At the optB88-vdW level, ordered PtS0.5Se0.5Te (Pm) shows a formation enthalpy of -0.40 eV atom⁻¹.
According to r2SCAN, MoSe3 (Pm-3m) has a formation enthalpy of 0.14 eV atom⁻¹.
According to optB88-vdW, LiInAuSn (F-43m) (remark: doubtful: it includes the strain energy of another functional's geometry) has a formation enthalpy of -0.18 eV atom⁻¹.
At the LAK level, GeSb2S4 (R-3m) shows a formation enthalpy of -0.01 eV atom⁻¹.
According to r2SCAN, SnMoS2Se2 (Cm) (remark: doubtful: it includes the strain energy of another functional's geometry) has a formation enthalpy of -0.33 eV atom⁻¹.
According to AM05, Pb2FeTaO6 (P4/mmm) (remark: not the ground state; doubtful: it includes the strain energy of another functional's geometry) has a formation enthalpy of -1.72 eV atom⁻¹.
According to PBEsol, Nb2SnS (Imm2) has a formation enthalpy of -0.48 eV atom⁻¹.
At the PBE level, Au2NiSn3 (R-3c) shows a formation enthalpy of -0.07 eV atom⁻¹.
According to PBE, ordered GeS0.25Se0.25Te0.5 (C2/m) has a formation enthalpy of -0.13 eV atom⁻¹.
At the PBE level, AlHf2NbO8 (Cmm2) (remark: doubtful: it includes the strain energy of another functional's geometry) shows a formation enthalpy of -3.16 eV atom⁻¹.
According to MACE-MPA-0 (machine-learned potential), RuCo (Cmmm) has a formation enthalpy of 0.39 eV atom⁻¹.
According to PBE, CaZnPI (R3m) has a formation enthalpy of -0.97 eV atom⁻¹.
At the MACE-MPA-0 (machine-learned potential) level, IrPtNi6Si8 (Pm) shows a formation enthalpy of -0.55 eV atom⁻¹.
According to revPBE, MgGeSSe (R3m) has a formation enthalpy of -0.68 eV atom⁻¹.
At the optB88-vdW level, TiSiO4 (F-43m) shows a formation enthalpy of -2.98 eV atom⁻¹.
At the PBE level, RbGaTe2 (P6_3/mmc) (remark: doubtful: it includes the strain energy of another functional's geometry) shows a formation enthalpy of -0.46 eV atom⁻¹.
At the PET-OMAD-S+D3(BJ) (machine-learned potential) level, Hf3Se2S4 (P-1) shows a formation enthalpy of -1.58 eV atom⁻¹.
At the PET-OMat-S (machine-learned potential) level, ordered Mg0.75Zn0.25Te (P-43m) shows a formation enthalpy of -0.77 eV atom⁻¹.
At the rev-vdW-DF2 level, LiSn2SbBr8 (P4mm) shows a formation enthalpy of -0.87 eV atom⁻¹.
According to PBEsol, Fe5Co2Pt2Ni (P4/mmm) has a formation enthalpy of -0.06 eV atom⁻¹.
At the PET-MAD-S 1.6 (machine-learned potential) level, Li4AuInSn2 (R-3m) shows a formation enthalpy of -0.39 eV atom⁻¹.
At the r2SCAN level, ordered Mg2Ge0.5Si0.5O4 (C2/m) (remark: doubtful: it includes the strain energy of another functional's geometry) shows a formation enthalpy of -2.76 eV atom⁻¹.
At the RPBE level, Co2PdNi (P-6m2) (remark: doubtful: it includes the strain energy of another functional's geometry) shows a formation enthalpy of 0.09 eV atom⁻¹.
According to PBE, SnO2 (P6_422) has a formation enthalpy of -1.03 eV atom⁻¹. In the lab, SnO2 (cassiterite, P42/mnm) shows a formation enthalpy of -581 kJ/mol (298 K).
According to PET-OMAD-S (machine-learned potential), Ge11C3 (Cm) has a formation enthalpy of 0.37 eV atom⁻¹.
At the PET-MAD-S 1.6 (machine-learned potential) level, Na4PNF2 (P3m1) shows a formation enthalpy of -1.43 eV atom⁻¹.
According to PBE+U, Sr2CoSe3O9 (P-1) has a formation enthalpy of -2.00 eV atom⁻¹.
At the PBE+D3 level, CsCl-type LaZn shows a formation enthalpy of -0.29 eV atom⁻¹. Experimentally, it has a formation enthalpy of -60 kJ/mol (give or take 0.053, at 298 K, by solution calorimetry in tin).
At the r2SCAN level, a two-dimensional crystal of ordered Mg0.5Cd0.5Br2 shows a formation enthalpy of -1.49 eV atom⁻¹.
According to PBEsol, Ga4Al3As7 (R3m) (R3m-type order, 29% pairs of dissimilar atoms) has a formation enthalpy of -0.36 eV atom⁻¹.
According to PBEsol, PdNiGe4 (R-3m) has a formation enthalpy of -0.23 eV atom⁻¹.
According to PBE, ordered Ge0.375Si0.625 (R3m) has a formation enthalpy of 0.02 eV atom⁻¹.